1. CdI2-type NiO$_2$, Cd atom occupying a Ni lattice site, 5.56% Cd-doped: r2SCAN+rVV10 net spin magnetic moment per cell 2 μ_B, largest local magnetic moment (spin contribution) 0.292 μ_B
2. VNb$_2$TaO$_8$ (Imm2, #44): DFT-HSE06 (remark: not the ground state) magnetic moment 0.3 Bohr magnetons per atom
3. CuAl2-type Ta$_2$Ni (I4/mcm, #140), As atom occupying a Ni lattice site, 1/8 substitution: DFT (LDA) (remark: doubtful: it includes the strain energy of another functional's geometry) substitution energy E$_{sub}$ -1.0 eV
4. HfZr$_2$SnSe$_8$ (P$\bar{3}$m1, #164), vanadium atom occupying a Hf lattice site, 1/4 substitution: DSH (remark: doubtful) calculated maximum gap around the Fermi energy 0.701 eV, calculated HOMO-LUMO energy gap ΔE$_{HL}$ 0.701 eV, net spin magnetic moment per cell 1 μ_B
5. TiAl3-type VPd$_3$, Nb atom occupying a vanadium lattice site, 1/8 substitution: r2SCAN+D3(BJ)-ATM (remark: doubtful) net spin magnetic moment per cell 9.367 μ_B
6. MnZn$_2$WO$_6$ (R3, #146): DFT-PBEsol (remark: not the ground state; doubtful) calculated maximum gap around the Fermi energy 0.727 eV
7. columbite-type SnO$_2$: DFT-HSE06 calculated bandgap 3.2 eV [measured: SnO2 (Pbcn): band gap 3.74 eV (film, optical transmission)]
8. HgZn$_3$S$_4$ (P$\bar{4}$3m, #215), Ag atom occupying a Hg lattice site, 1/4 substitution: DFT-HSE06 substitution energy E$_{sub}$ 1.5 eV
9. AuSn2Sb (R-3m), (10-10) surface, 4.8 Å film: DFT-PBEsol calculated bandgap 0.0 eV
10. β′-Mg$_9$Si$_5$: LAK (remark: doubtful: it includes the strain energy of another functional's geometry) E$_{form}$ 0.0 eV per atom
11. Ga$_5$P$_3$As$_2$(0 1 0) slab (Cm, #8), d$_{slab}$ = 7.8 Å: MACE-MPA-0 (machine-learned potential) surface energy γ 0.6 J m⁻²
12. Cd$_4$Se$_3$Te(11$\bar{2}$0) slab (R3m, #160), d$_{slab}$ = 8.7 Å: DFT-HSE06 electron affinity χ 4.0 eV
13. CsRb$_3$Ge$_2$Cl$_6$Br$_2$ (Amm2, #38): GAM mean atomic volume 35 Å^3/atom
14. Ta$_3$Nb$_3$Pt$_2$(10$\bar{1}$0) slab (R32, #155), d$_{slab}$ = 6.3 Å: DFT-PBEsol DOS within ~0.2 eV of E$_F$ 1.101 states/eV per atom
15. ZrMnGe$_2$ (P4/nmm, #129): DFT-PBEsol DOS within ~0.2 eV of E$_F$ 0.442 states/eV per atom, spin polarisation in the vicinity of the Fermi level 2.48 %, Hill shear modulus 85.44 GPa, modulus of elasticity (Hill average) 211.8 GPa, c$_{11}$ 218.6 GPa, c$_{12}$ 118.2 GPa
16. rubidium hexaiodopalladate (I4/m), (101)-oriented surface, 12.7 Å thick layer: DFT-HSE06 calculated bandgap 1.1 eV
17. Ag2CuAl (P4mm): DFT-PBEsol bulk modulus B 125 GPa
18. Hf$_5$ZrC$_3$N$_3$ (Amm2, #38), neutral Zr-on-Hf antisite defect (next to 4 C and 2 N), 24-atom supercell: r2SCAN+SOC DOS within ~0.4 eV of E$_F$ 0.212 states/eV per atom
19. Ti$_3$Sn (Pm$\bar{3}$m, #221), As atom occupying a Sn lattice site, 1/8 substitution: DFT-HSE06 substitution energy E$_{sub}$ -0.8 eV
20. FeSi-type PdAl, Mg atom occupying a Pd lattice site, 6.25% Mg-doped: v2-sregTM DOS within ~0.4 eV of E$_F$ 0.189 states/eV per atom
21. Ta$_3$Pt$_4$(1 1 0) slab (I4/mmm, #139), d$_{slab}$ = 7.1 Å: r2SCAN+SOC vacuum work function 4.8 eV
22. Sn2Pb2HgSe5 (Cm): DFT-r2SCAN (remark: doubtful: the gap is so narrow that the bands may be inverted) hole conductivity effective mass (directional harmonic mean) 0.214 m₀
23. half-Heusler HfRhAs(1 1 0) slab, d$_{slab}$ = 6.4 Å: GAM surface energy γ 1.4 J m⁻²
24. ZrTi4NbN6 (P3m1): GAM DOS within ~0.4 eV of E$_F$ 0.434 states/eV per atom